DFT results

| crystal | symmetry | system | functional | result | experimental value |
|---|---|---|---|---|---|
| BP | I-4m2 | neutral P-on-B antisite, under +1.6% of biaxial strain in the (001) plane, 32-atom cell | PBE | theoretical largest energy gap near the Fermi level 0.469 eV; theoretical gap between the highest occupied and lowest unoccupied levels 0.000 eV | undoped BP (adamantine, F-43m): band gap 2.0 eV (300 K) |
| ordered Ga0.5Al0.5N | Pmn21 | - | LDA | theoretical largest energy gap near the Fermi level 2.950 eV; theoretical gap between the highest occupied and lowest unoccupied levels 2.950 eV | - |
| AlIn2P2As | P3m1 | - | HSE06+D3(BJ)-ATM | theoretical largest energy gap near the Fermi level 1.454 eV; theoretical gap between the highest occupied and lowest unoccupied levels 1.454 eV | - |
| ilmenite-type MnGeO3 | R-3 | In_Ge, 1 in 8 | SCAN | theoretical largest energy gap near the Fermi level 1.166 eV; theoretical gap between the highest occupied and lowest unoccupied levels 0.000 eV | - |
| AlScO3 | R3c | neutral V_Al, 40-atom cell | HSE03 | theoretical largest energy gap near the Fermi level 4.659 eV; theoretical gap between the highest occupied and lowest unoccupied levels 0.948 eV; cell spin magnetic moment 3 μ_B; maximum local spin moment 0.529 μ_B | - |
| marcasite FeS2 | - | Br_S, under +2% of biaxial strain in the (001) plane, 1 in 16 | RPBE | theoretical largest energy gap near the Fermi level 0.342 eV; theoretical gap between the highest occupied and lowest unoccupied levels 0.000 eV | - |
| Zn2HfSnO6 | R3 | Cd substituting for Zn (site 1 of 2), 1 in 8 | PBE | theoretical largest energy gap near the Fermi level 2.404 eV; theoretical gap between the highest occupied and lowest unoccupied levels 2.404 eV | - |
| ordered Cd0.25Zn0.75O | P3m1 | neutral Zn_Cd (site 2 of 2), 48-atom cell | r2SCAN+D3(BJ) | theoretical largest energy gap near the Fermi level 0.582 eV; theoretical gap between the highest occupied and lowest unoccupied levels 0.582 eV | Cd0.25Zn0.75O (alloy, P63mc): band gap 2.46 eV (film, near-band-edge luminescence) |